Simulation summary

formula	symmetry	system	method	remark	result	expt.
Ba2SrTi3O9	Cmmm, orthorhombic	-	GGA-PBEsol	-	formation energy per atom -3.24 eV per atom	-
ZrHf3O8	Cmmm, orthorhombic	-	r2SCAN+rVV10	-	ΘD (elastic) 509.5 K	-
AuCuSnBi	P2/m, monoclinic	+1.6% uniaxial strain along [010]	GGA-PBE	doubtful	axial stress under uniaxial loading (tensile positive) 0.849 GPa	-
TiS (titanium(II) sulfide)	R-3m, rhombohedral	-	GGA-PBEsol	-	a-axis length 3.393 angstrom; c-axis length 26.44 angstrom; D_calc 4.532 g/cm^3; mean NN distance 2.405 angstrom; shortest Ti–X distance (X any atom) 2.344 angstrom	a = 3.417, c = 26.455 Å (diffraction); TiS (P63/mmc): density = 4.46 g/cm³
TiTa5Ru6	P2/m, monoclinic	-	r²SCAN	-	formation energy per atom -0.48 eV per atom	-
CsKO	F-43m	+0.8% biaxial strain in the (111) plane	LDA	-	static dielectric constant κ 11.2	-
WReS2Te2	P-6m2, hexagonal	-	TPSS	-	calculated energy gap 0.00 eV	-
SrMgVO4	I4mm, tetragonal	-	GGA-PBE	-	D_calc 4.413 g/cm^3; mean NN distance 1.970 angstrom; a-axis length 3.752 angstrom; c-axis length 12.13 angstrom; mean Mg-site bond distance (CN = 9) 2.562 angstrom	-
SnO2 (stannic oxide)	Fd-3m, cubic	-	GGA-PBEsol	-	effective mass of electrons 0.25 m_e	SnO2 (P42/mnm): electron mass = 0.3 m_e (density-of-states)
AlZn	P-6m2, hexagonal	-	r2SCAN+D3(BJ)	-	V/N 15.1 Å³ per atom	-
CuIn	P-6m2	-	LAK	-	V/N 18.8 Å³ per atom	-
HfSSe	P3m1, trigonal	-	optB88-vdW	-	second-order elastic constant C33 41.48 GPa; second-order elastic constant C44 10.99 GPa	-
Al2CS	P3m1, trigonal	-	HSE	-	calculated energy gap 2.50 eV	-
SnS2 (tin(IV) sulfide)	-	nanosheet	MACE-MPA-0+D3(BJ) (machine-learned potential)	-	average in-plane Young's modulus Y2D 67.75 N/m	-
cadmoselite (cadmium(II) selenide)	-	at 2 GPa	GGA-PBEsol	-	V/N 27.1 Å³ per atom	CdSe (P63mc) at ambient pressure: volume = 28.05 Å³/atom (diffraction)
Ta2VN3	P-6, hexagonal	-	LDA	-	Hill shear modulus 185.1 GPa; isotropic Young's modulus in the Voigt–Reuss–Hill (VRH) scheme 466.2 GPa; second-order elastic constant C11 548.1 GPa; second-order elastic constant C12 240.6 GPa; second-order elastic constant C13 157.1 GPa; second-order elastic constant C33 703.3 GPa	-
CuInP2Se6 (copper indium selenophosphate)	P-31c, trigonal	+1.5% biaxial strain in the (0001) plane, other dimensions held	PBE+D3(BJ)	doubtful: the gap is so narrow that the bands may be crossed or inverted	calculated energy gap 0.09 eV	-
RuCoNi	I4mm, tetragonal	-	GGA-PBEsol	-	directionally averaged resistivity–mean free path product 5.169 10⁻¹⁶ Ω m²; product of resistivity and electron mean free path in the ab plane 4.461 10⁻¹⁶ Ω m²; ρ0λ along c 7.573 10⁻¹⁶ Ω m²	-
WMoO6	Amm2, orthorhombic	+3% biaxial strain in the (001) plane, other dimensions held	rev-vdW-DF2	-	strain energy 30.35 meV per atom; mean in-plane stress (negative in compression) 12.49 GPa	-
Cd2STe	R3m, rhombohedral	-	GGA-PBE	-	V/N 31.4 Å³ per atom	-
Cd6Hg2MgZnTe10	Pm, monoclinic	+1% biaxial strain in the (001) plane	GGA-PBE	doubtful: the gap is so narrow that the bands may be inverted	effective mass of electrons 0.03 m_e	-
SnBi2Sb2Te7	P3m1	+2.4% biaxial strain in the (0001) plane	PBE0@PBE	doubtful: the step to a band edge, which was taken from another method's bands, may not hold here	calculated energy gap 0.64 eV	-
monoclinic potassium hexachlorostannate(IV)	-	-	HSE06@PBE	-	calculated direct band gap 4.251 eV	-
GaAl5N5As	P3m1, trigonal	-	rVV10	-	formation energy per atom -1.04 eV per atom	-